Q: What does HSEsol give for Ca2PbWO6 in C2/m?
A: The incompressibility is 119 GPa.

Task: estimate the r²SCAN+rVV10 result for Pb4HgS2Se3 in R3m.
Answer: me* 0.74 m₀

Q: What does r²SCAN give for MgHg3S4 in P3m1 (+6.75% shear strain between [1-100] and [0001]) (remark: without LO-TO splitting)?
A: The ω_max(Γ) is 345 cm-1.

Task: estimate the HSE06 result for AlAgCu2 in P2/m (in the unit cell of NiAgCu2).
Answer: average DOS within approximately ±0.2 eV of the Fermi level 0.216 states/eV per atom and average band velocity magnitude at EF 11.97 10⁵ m/s

Task: estimate the r²SCAN+D3(BJ)-ATM result for Sr3VBiO8 in R3m.
Answer: calculated band-gap energy 2.26 eV

Task: estimate the HISS+SOC result for niobium arsenide in I41md (ε_biax = +1.2% in the (100) plane).
Answer: calculated band-gap energy 0.00 eV
Experiment gives unstrained NbAs (I41md) a band gap of 0 eV (metallic, no gap).

Q: What does vdW-DF3-opt1 give for NbMoPt4 in Pmmm?
A: The volume per atom is 15.4 Å^3/atom.

Q: What does r²SCAN give for LaBiCu2O2Te2 in P4mm?
A: The volume per atom is 20.1 Å^3/atom.

Q: What does HSE06 give for ScAlPAs in R3m (under biaxial strain of +1% in the (11-20) plane, other dimensions fixed)?
A: The calculated minimum direct band gap is 2.208 eV.

Q: What does PET-OMat-S (machine-learned potential) give for CaSn2 in P-3m1?
A: The incompressibility is 42 GPa.

Q: What does GGA-PBEsol give for Ca4O3F2 in C2/m?
A: The Debye temperature from elastic constants is 510.9 K.

Task: estimate the WC result for Hf3CO2 in I4/mmm (remark: doubtful: it includes the strain energy of another functional's geometry).
Answer: E_form -1.89 eV/atom

Task: estimate the PET-OMat-S (machine-learned potential) result for Ba3Hf2S7 in I4/mmm.
Answer: incompressibility 62 GPa

Task: estimate the GGA-PBEsol result for sodium digermanate in C2/m (in the unit cell of Na2Ti2O5) (remark: without LO-TO splitting).
Answer: ω_max(Γ) 844 cm-1

Task: estimate the BEEF-vdW result for ordered InP0.5Sb0.5 in P3m1.
Answer: volume per atom 31.9 Å^3/atom

Q: What does GGA-PBEsol give for RbTlTeSe4 in Cm (remark: doubtful)?
A: The static dielectric constant is 29.9.